Crystal	Space group	Case	Theory	Remark	Result	measured
tetragonal Ta₃Mo intermetallic	P4/mmm, No. 123	under biaxial strain of -2.25% in the (001) plane	LDA	-	N(E) within ~0.2 eV of E_F 1.047 states/eV per atom; elastic strain energy 19.14 meV/atom; direction-averaged in-plane stress σ_ip (positive for tension) -8.285 GPa	-
orthorhombic PbSiGe₂	Pmm2, No. 25	+1.6% uniaxial strain parallel to [100]	PBEsol	-	N(E) within ~0.2 eV of E_F 0.077 states/eV per atom; elastic strain energy 1.662 meV/atom; uniaxial stress (tension positive) 1.282 GPa	-
tetragonal potassium osmium molybdenum oxide K₂OsMoO₆	P4/mmm, No. 123	-	PBE	-	calculated band gap 0.0 eV	-
Ti4CP2	P-62m	-	SCAN	doubtful: it includes the strain energy of another functional's geometry	enthalpy of formation -1.2 eV/atom	-
HfTaSi2	P4/mmm	-	LDA	-	Debye temperature (elastic) 324.5 K	-
Fe3CoB4	Pm	-2% uniaxial strain along [001]	PET-OMat-S (machine-learned potential)	-	elastic strain energy 2.747 meV/atom; uniaxial stress (tension positive) -5.602 GPa	-
tetragonal lanthanum lutetium aluminum oxide LaLuAl₂O₆	P4/mmm, No. 123	at 4.5 gigapascals	PBEsol	-	calculated band gap 3.2 eV	-
SiO2	I41/amd	-	LDA	-	calculated E_g^dir 7.052 eV	SiO2 (P42/mnm): optical gap = 8.75 eV (single crystal, 290 K, optical absorption threshold)
trigonal In₂GaP₂As	P3m1, No. 156	-	PBEsol+D3(BJ)	doubtful: the gap is so narrow that the bands may be crossed or inverted	calculated band gap 0.1 eV	-
tetragonal sodium bismuth disulfide (NaBiS₂)	P4/mmm, No. 123	-	PBE	-	energy relative to the R3̄m phase 94.64 meV/atom	-
tetragonal germanium oxide	-	under biaxial strain of -1% in the (001) plane	PBEsol	-	V/N 9 A^3/atom	unstrained GeO2 (P42/mnm): volume = 9.26 Å³/atom (diffraction)
monoclinic lithium metaborate (LiBO₂)	P2₁/c, No. 14	-2.25% uniaxial strain parallel to [001]	PBEsol	-	elastic strain energy 0.983 meV/atom; uniaxial stress (tension positive) -0.947 GPa	-